Calculated properties

vdW-DF-cx predicts that HfTe$_4$ (P4/mcc) has a volume of 31.1 Å³/atom.
PBEsol gives CdO (cadmium(II) oxide) (R3m) a volume of 16.3 Å³/atom. Experimentally, CdO (Fm-3m) has a volume of 12.95 Å³/atom (diffraction).
HSE06 predicts that Pt (platinum) (+0.5% biaxial strain in the (110) plane) has a volume of 15.2 Å³/atom. In experiments on unstrained Pt (Fm-3m), the volume is 15.08 Å³/atom (diffraction).
LDA predicts that YV$_2$Ge$_2$ (I4/mmm) has a volume of 16.4 Å³/atom.